Q: What does DFT-r2SCAN give for Ba in Im-3m (under uniaxial strain of +2.4% in the [111] direction)?
A: The D(E) averaged from about 0.2 eV below to about 0.2 eV above EF is 1.258 states/eV per atom, the mean magnitude of the group velocity on the Fermi surface is 3.795 10⁵ m/s, the unscreened plasma energy averaged over polarisation directions is 2.819 eV, the free-carrier plasma energy in the ab plane is 2.772 eV, the ωp ∥ c is 2.910 eV and the direction-averaged resistivity scaling figure of merit (ρ0λ) is 26.42 10⁻¹⁶ Ω m².

Task: estimate the DFT-PBEsol result for Nb2ZrC in P63/mmc (on the lattice of Nb2InC).
Answer: D(E) averaged from about 0.2 eV below to about 0.2 eV above EF 0.988 states/eV per atom

Q: What does DFT-r2SCAN give for BInTi2 in P63/mmc (with the lattice vectors of Ti2InC)?
A: The D(E) averaged from about 0.2 eV below to about 0.2 eV above EF is 0.529 states/eV per atom.

Q: What does DFT-r2SCAN give for purple plague (Al2Au) in Fm-3m (10 GPa)?
A: The D(E) averaged from about 0.2 eV below to about 0.2 eV above EF is 0.283 states/eV per atom, the mean magnitude of the group velocity on the Fermi surface is 11.27 10⁵ m/s, the unscreened plasma energy averaged over polarisation directions is 7.862 eV and the direction-averaged resistivity scaling figure of merit (ρ0λ) is 9.824 10⁻¹⁶ Ω m².

Q: What does PW91 give for CSTi2 in P63/mmc ((0001) in-plane biaxial strain of -2%)?
A: The D(E) averaged from about 0.2 eV below to about 0.2 eV above EF is 0.235 states/eV per atom, the strain energy per atom is 12.08 meV per atom and the mean in-plane normal stress in the tension-positive convention is -7.891 GPa.

Q: What does DFT (LDA) give for RuSiV in F-43m?
A: The D(E) averaged from about 0.2 eV below to about 0.2 eV above EF is 1.532 states/eV per atom and the mean magnitude of the group velocity on the Fermi surface is 2.354 10⁵ m/s.

Q: What does DFT-PBEsol give for AsCHfTi in P3m1?
A: The D(E) averaged from about 0.2 eV below to about 0.2 eV above EF is 0.731 states/eV per atom, the mean magnitude of the group velocity on the Fermi surface is 2.992 10⁵ m/s, the Hill shear modulus is 26.90 GPa, the Young's modulus (Voigt–Reuss–Hill average) is 76.55 GPa, the elastic tensor component C11 is 213.4 GPa and the elastic tensor component C12 is 156.2 GPa.

Task: estimate the DFT (LDA) result for N3Nb2V in P-6m2.
Answer: D(E) averaged from about 0.2 eV below to about 0.2 eV above EF 0.153 states/eV per atom

Q: What does DFT-PBE give for bcc K (under uniaxial strain of +1% in the [110] direction)?
A: The D(E) averaged from about 0.2 eV below to about 0.2 eV above EF is 0.731 states/eV per atom and the mean magnitude of the group velocity on the Fermi surface is 8.375 10⁵ m/s.

Q: What does DFT-PBE give for B2 MgY in Pm-3m?
A: The D(E) averaged from about 0.2 eV below to about 0.2 eV above EF is 1.227 states/eV per atom and the mean magnitude of the group velocity on the Fermi surface is 3.335 10⁵ m/s.

Task: estimate the DFT-r2SCAN result for BMoSiW in P3m1 (with the lattice vectors of WMoCSi).
Answer: D(E) averaged from about 0.2 eV below to about 0.2 eV above EF 0.722 states/eV per atom, mean magnitude of the group velocity on the Fermi surface 3.482 10⁵ m/s, unscreened plasma energy averaged over polarisation directions 5.015 eV, free-carrier plasma energy in the ab plane 4.582 eV, ωp ∥ c 5.786 eV and direction-averaged resistivity scaling figure of merit (ρ0λ) 8.158 10⁻¹⁶ Ω m²

Q: What does DFT (LDA) give for B2 NiAl in Pm-3m?
A: The D(E) averaged from about 0.2 eV below to about 0.2 eV above EF is 0.412 states/eV per atom and the mean magnitude of the group velocity on the Fermi surface is 7.046 10⁵ m/s.

Task: estimate the DFT-r2SCAN result for ordered Zr0.5Hf0.5N in R-3m.
Answer: D(E) averaged from about 0.2 eV below to about 0.2 eV above EF 0.304 states/eV per atom and mean magnitude of the group velocity on the Fermi surface 8.349 10⁵ m/s

Task: estimate the DFT-PBE result for LuRu2Si2 in I4/mmm (on the lattice of LaRu2Si2).
Answer: D(E) averaged from about 0.2 eV below to about 0.2 eV above EF 0.516 states/eV per atom

Task: estimate the DFT-PBEsol result for face-centered cubic Ti.
Answer: D(E) averaged from about 0.2 eV below to about 0.2 eV above EF 1.647 states/eV per atom, mean magnitude of the group velocity on the Fermi surface 3.575 10⁵ m/s, Hill shear modulus 37.25 GPa, Young's modulus (Voigt–Reuss–Hill average) 100.8 GPa, energy relative to hcp 56.43 meV per atom and Poisson's ratio νH in the Hill approximation 0.353
Experiment gives Ti (P63/mmc) a shear modulus of 44 GPa and a Young's modulus of 110 GPa (annealed). Experiment gives Ti (alpha, hcp, P63/mmc) a Poisson's ratio of 0.33 (commercially pure).

Q: What does DFT-PBE give for C15 TaV2 in Fd-3m (+2% biaxial strain in the (001) plane)?
A: The D(E) averaged from about 0.2 eV below to about 0.2 eV above EF is 1.236 states/eV per atom.